Computed values

Task: estimate the r2SCAN result for LaLuAl₂O₆ in R32, no. 155 (+2.4% equibiaxial strain in (0001)).
Answer: volume 10.8 Å³ per atom

Task: estimate the PBEsol result for In₂B₃N₅ in C2, no. 5.
Answer: volume 9.3 Å³ per atom

Task: estimate the r2SCAN result for ZnSnN2 in R3m.
Answer: volume 13.6 Å³ per atom

When LiGaO2 (orthorhombic, Pna21) is measured, the band gap is 5.6 eV.
Task: estimate the PBE result for lithium gallium oxide in P3m1, no. 156 (remark: doubtful).
Answer: calculated band gap 0.75 eV

Experimentally, MgGeN2 (Pna21) has a band gap of 4.28 eV (film, optical transmittance).
Task: estimate the r2SCAN result for orthorhombic magnesium germanium nitride in Pna2₁, no. 33.
Answer: calculated smallest direct gap 3.547 eV

Q: What does rSCAN give for vanadium(II) oxide in I4/mmm, no. 139 (under an applied pressure of 2 GPa)?
A: The net magnetic moment is 0.00 μB per atom.

Task: estimate the revPBE result for elemental tin in P6₃/mmc, no. 194 (remark: doubtful).
Answer: density of states within about 0.2 eV of the Fermi level 0.051 states/eV per atom

Task: estimate the Stillinger-Weber (force field) result for Cd₅S₃Se₂ in R3m, no. 160 (uniaxial strain ∥ [0001]: +0.75%).
Answer: volume 26.1 Å³ per atom

Q: What does PET-OMat-S (machine-learned potential) give for BaSb₂ in P2₁/m, no. 11 (-1.5% equibiaxial strain in (001))?
A: The energy relative to the unstrained cell is 2.466 meV/atom and the mean in-plane stress, positive in tension is -0.736 GPa.

When TaN (P6/mmm) is measured, the volume is 11.28 Å³/atom (diffraction).
Q: What does PET-OMAD-S (machine-learned potential) give for tantalum mononitride in P6₃mc, no. 186?
A: The volume is 12.8 Å³ per atom.

Q: What does r2SCAN+rVV10 give for Y₂HfGeO₇ in Cm, no. 8 (under an applied pressure of 2.5 GPa)?
A: The mean electron effective mass is 0.60 electron masses.

Task: estimate the PW91 result for CsCl-type LiAu in Pm-3m (+1% biaxial strain in the (111) plane).
Answer: density of states within about 0.2 eV of the Fermi level 0.232 states/eV per atom, mean Fermi velocity 11.16 10⁵ m/s, energy relative to the unstrained cell 1.080 meV/atom and mean in-plane stress, positive in tension 1.165 GPa